{"compound": "rhombohedral InAlO3", "space_group": "R3m", "system": "biaxial ε_∥ = +1.2%, (0001) plane", "method": "PBEsol", "strain perpendicular to the (0001) plane [%]": -0.992}
{"compound": "InP (indium(III) phosphide)", "experiment": "band gap 1.34 eV (298 K)", "method": "PBE", "calculated energy gap [eV]": 0.70}
{"compound": "AlB2-type yttrium diboride", "experiment": "volume 12.12 Å³/atom (diffraction)", "method": "PET-OMAD-S (machine-learned potential)", "cell volume per atom [Å³/atom]": 11.8}
{"compound": "NbWSi4", "space_group": "P4/mmm", "system": "on the lattice of VWSi4", "method": "LDA", "N(E) within ~0.2 eV of E_F [states/eV per atom]": 0.217}
{"compound": "low quartz (silicon dioxide)", "system": "under biaxial strain of +1% in the (0001) plane, other dimensions fixed", "experiment": "unstrained SiO2 (quartz, P3121): band gap 9.0 eV (approximate)", "method": "GLLB-SC", "calculated energy gap [eV]": 9.75}
{"compound": "tetragonal Ca2PbN2", "space_group": "I4/mmm", "method": "PET-OMat-S (machine-learned potential)", "incompressibility [GPa]": 80}
{"compound": "tetragonal LaNi2P2", "space_group": "I4/mmm", "method": "PET-OMAD-S (machine-learned potential)", "VRH shear modulus G [GPa]": 67.45, "Young's modulus (Voigt–Reuss–Hill average) [GPa]": 170.3, "elastic constant C11 [GPa]": 251.3, "elastic constant C12 [GPa]": 84.36, "elastic constant C13 [GPa]": 83.24, "elastic constant C33 [GPa]": 129.4}
{"compound": "tetragonal WMoC", "space_group": "I-4m2", "method": "SevenNet-l3i5 (machine-learned potential)", "incompressibility [GPa]": 236}
{"compound": "hexagonal HfMoN2", "space_group": "P-6m2", "method": "LDA", "N(E) within ~0.2 eV of E_F [states/eV per atom]": 0.622, "mean Fermi velocity ⟨v_F⟩ [10⁵ m/s]": 2.904}
{"compound": "NbSiAs", "space_group": "P4/nmm", "system": "at 2 GPa", "method": "LDA", "N(E) within ~0.2 eV of E_F [states/eV per atom]": 0.196}
{"compound": "hexagonal ScAuGe", "space_group": "P63mc", "system": "P = 10 GPa", "experiment": "ScAuGe (P63mc) at ambient pressure: volume 18.34 Å³/atom (diffraction)", "method": "r2SCAN", "cell volume per atom [Å³/atom]": 17.3}
{"compound": "LiNbO2", "space_group": "P63/mmc", "system": "-0.75% biaxial strain in the (0001) plane", "method": "LDA", "energy relative to the unstrained structure [meV per atom]": 1.998, "mean biaxial stress (tension positive) [GPa]": -4.451}